DFT-r2SCAN gives Na₂Au₂In (P3̄m1) an atomic volume of 23.4 A^3/atom.

r²SCAN+rVV10 gives Mn₂PtBe₂ (I4/mmm) an atomic volume of 11.8 A^3/atom.

DFT-HSE06 predicts that LuSF (P4/nmm) has a computed energy gap of 2.35 eV.

PBE+U gives CsMnO(TeO₃) (C2/m) a theoretical density of 4.57 g cm⁻³.

DFT-r2SCAN predicts that Co₃IrS₈ (R3̄) has a net spin moment of 0.33 μB per atom.

DFT-r2SCAN predicts that Mn₃Co₄Ge (I4/mmm) has a largest local moment of 3.09 μ_B, a saturation magnetization of 1.65 T, an abs((N_↑ − N_↓)/(N_↑ + N_↓)) at E_F of 91 % and an energy gain of the FM state over the most stable alternative spin configuration of 105 meV per magnetic atom.

DFT-r2SCAN predicts that V₂SCl₂ (R3m) has a largest local moment of 2.32 μ_B, a saturation magnetization of 0.00 T and an energy gain of the FM state over the most stable alternative spin configuration of -210 meV per magnetic atom.

PBEsol+DMFT at 600 K with a fixed double counting gives B2 CoGa (Pm-3m) (double counting: fixed, kelvin: 600) a relative DMFT spectral weight of the magnetic ions at the poorer gap edge (taken as 0 for no gap or a gap set by a wide band) of 0.0 %.

r²SCAN+rVV10 gives MgPuO₂(OH)₄·2H₂O (P1) an atomic volume of 8.2 A^3/atom.

DFT-r2SCAN predicts that CsKPt (Pnma) has a theoretical density of 5.69 g cm⁻³, a decomposition energy ΔE_d (compound minus competing phases) of 74 meV per atom and an E_coh of 2.50 eV/atom.

r²SCAN+U predicts that Mn₂V₅O₈ (C2) has a largest local moment of 3.84 μ_B, a saturation magnetization of 0.00 T and an energy gain of the FM state over the most stable alternative spin configuration of -215 meV per magnetic atom.

As measured, CrOBr (Pmmn) has a volume of 17.40 Å³/atom (diffraction). DFT-r2SCAN gives CrOBr (Pmmn) an atomic volume of 18.1 A^3/atom.